DFT results

Crystal & Space group & System & Functional & Remark & Result & observed \\
\hline
Ni₆Co₂CuIn₆ & R-3, no. 148 & - & DFT (r2SCAN) & - & mass per unit volume 8.550 g/cm3; average nearest-neighbor distance 2.506 Å; lattice parameter along the a axis 7.158 Å; unit cell dimension c 16.05 Å; average nearest-neighbor distance around Cu (CN = 6) 2.548 Å; average nearest-neighbor distance around Co (CN = 6) 2.468 Å & - \\
Ag₈Sn(001) & I4/mmm, no. 139 & 4.1 Å film & hybrid DFT (HSE06) & - & work function φ 4.14 eV & - \\
Zr6Sn2O & P4/mnc & Ti substituting for Zr (13-fold site), 1 in 24 & DFT (PBEsol) & - & electronic density of states near the Fermi level (within about 0.4 eV) 0.735 states/eV per atom & - \\
Y₃Rh₂Sn(110) & P4/mmm, no. 123 & 9.5 Å film & DFT (r2SCAN) & - & work function φ 3.54 eV & - \\
CaSnN2 & R-3m & neutral Ca-on-Sn antisite, 28-atom cell, from the pure elements & MACE-MPA-0 (machine-learned potential) & - & formation enthalpy -0.95 eV & - \\
Ca2IrPd3Ga4 & C222 & Al substituting for Ga (site 1 of 3), 1 in 12 & hybrid DFT (HSE06) & - & electronic density of states near the Fermi level (within about 0.4 eV) 0.340 states/eV per atom & - \\
Sr₂SnO₄ & Cmce, no. 64 & substitutional Cd impurity at the Sr site (CdSr), 1 in 8 & hybrid DFT (HSE06) & - & lattice parameter along the a axis 5.718 Å; b-axis lattice constant 12.48 Å; unit cell dimension c 5.771 Å; average distance from the impurity site to the 8 nearest atoms 2.714 Å; change in cell volume per atom -0.649 % & - \\
Fe₃Al₂B₂(110) & Cmmm, no. 65 & 8.5 Å film & DFT (PBEsol) & - & average nearest-neighbor distance 2.087 Å; slab thickness between the outermost nuclei 7.959 Å; closest atom–atom distance 1.723 Å & - \\
PbCO₂Cl(110) & C2/m, no. 12 & 12.4 Å film & hybrid DFT (HSE06) & - & theoretical minimum direct band gap 4.684 eV & - \\
Cs2NaLiTe2 & P-4m2 & Br substituting for Te, 1 in 8 & hybrid DFT (HSE06) & - & substitution energy E_sub 0.82 eV & - \\
WMoS₂Se₂ & C2/m, no. 12 & sheet, 3 layers & rev-vdW-DF2 & doubtful & conduction band minimum below the vacuum level 3.78 eV & - \\
Mg2Zn3SSe4 & Imm2 & (010) surface, 8.1 Å film & DFT (LDA) & doubtful: it includes the strain energy of another functional's geometry & surface energy σ 0.62 J m⁻² & - \\
Ba₂CN₂I₂(010) & C2/m, no. 12 & 7.1 Å film & DFT (PBEsol) & - & ionization potential (IP) 4.78 eV & - \\
Zn2PN3 & Cm & Te substituting for Zn, 1 in 12 & hybrid DFT (HSE06) & - & theoretical widest band gap in the vicinity of the Fermi level 2.520 eV; theoretical HOMO-LUMO gap 2.520 eV & Zn2PN3 (Cmc21): optical gap 3.7 eV (at an unstated temperature, by diffuse reflectance spectroscopy, on a powder) \\
Rh₂AsSb(001) & P2₁/c, no. 14 & 5.8 Å film & DFT (PBEsol) & - & surface energy σ 1.66 J m⁻² & - \\
CsRbHOCl & Cm & neutral H vacancy, 30-atom cell & N12 & - & total spin moment ms of the cell 1 μB; maximum local spin moment 0.782 μB & - \\
gillardite (H₆Cu₃NiO₆Cl₂) & - & - & DFT (r2SCAN) & - & electronic density of states near the Fermi level (within about 0.4 eV) 0.021 states/eV per atom; spin polarization around the Fermi energy -34.16 %; maximum local spin moment 1.699 μB & - \\
VF₃ & Pnma, no. 62 & - & hybrid DFT (HSE06) & doubtful: it includes the strain energy of another functional's geometry & heat of formation -3.38 eV atom⁻¹ & VF3 (R-3c): formation enthalpy -319 kcal/mol (298 K) \\
Hf4Zr3Ti3CuRh & R3m & - & WC & doubtful: it includes the strain energy of another functional's geometry & energy relative to the composition-weighted average of Hf₄Zr₃Ti₃Rh₂ and Hf₄Zr₃Ti₃Cu₂ in their R-3m forms -4.470 meV per atom & - \\
wurtz-kesterite Li₂ZnGeSe₄ & - & substitutional Ni impurity at the Li site (NiLi) (site 1 of 2), 1 in 8 & r2SCAN+rVV10 & - & total spin moment ms of the cell 1 μB; maximum local spin moment 0.941 μB & - \\
K₂PbO₃ & Cmc2₁, no. 36 & substitutional Bi impurity at the Pb site (BiPb), 1 in 6 & r2SCAN+rVV10 & - & total spin moment ms of the cell 1 μB; maximum local spin moment 0.202 μB & - \\
CdO(100) & I4/mcm, no. 140 & 7.6 Å film & hybrid DFT (HSE06) & - & ionization potential (IP) 5.54 eV & - \\
Zr2O & P42/mnm & (001) surface, 8.1 Å film & vdW-DF3-opt2 & doubtful: it includes the strain energy of another functional's geometry & surface energy σ 2.00 J m⁻² & - \\
orthorhombic SrSnO₃ & Pnma, no. 62 & substitutional In impurity at the Sn site (InSn), 25% In & SOGGA & doubtful: the moment doesn't fit the electron count, so bands are partly filled on this k-mesh & theoretical widest band gap in the vicinity of the Fermi level 2.141 eV; theoretical HOMO-LUMO gap 0.000 eV & undoped SrSnO3 (Pnma): band gap 3.93 eV \\
MgSc₂MnO₆(11-20) & R-3, no. 148 & 5.3 Å film & r2SCAN+rVV10 & doubtful: it includes the strain energy of another functional's geometry & surface energy σ 1.57 J m⁻² & - \\
BiSb5Se2Te7 & P3m1 & As substituting for Se (3-fold site), 1 in 6 & HSE06+D3(BJ) & - & theoretical widest band gap in the vicinity of the Fermi level 0.404 eV; theoretical HOMO-LUMO gap 0.000 eV & - \\
Sn₃PS₄F₃ & R3, no. 146 & neutral Sn antisite on the S site (SnS) (site 2 of 2), 33-atom cell & DFT (PBEsol) & - & theoretical widest band gap in the vicinity of the Fermi level 0.745 eV; theoretical HOMO-LUMO gap 0.745 eV & - \\
CaMg5ZnCu & Imm2 & - & hybrid DFT (HSE06) & - & electronic density of states near the Fermi level (within about 0.4 eV) 0.406 states/eV per atom & - \\
BaSnS₃ & Pnma, no. 62 & - & DFT (LDA) & - & theoretical Eg 0.66 eV & - \\
Co2Pt & - & (001) film, about 11 Å thick, with Fe for the outermost Co & mBEEF & - & electronic density of states near the Fermi level (within about 0.2 eV) 0.804 states/eV per atom; maximum local spin moment 3.234 μB & - \\
VW₄Si₁₀ & Fmmm, no. 69 & neutral vacancy on the Si sublattice (v_Si) (next to 5 Si, 1 V and 4 W), 45-atom cell, from the pure elements & rev-vdW-DF2 & doubtful: it includes the strain energy of another functional's geometry & formation enthalpy 2.65 eV & - \\
InSbSe₃ & Cmc2₁, no. 36 & sheet, 1 layer & HISS & - & average electron effective mass 0.26 m₀ & - \\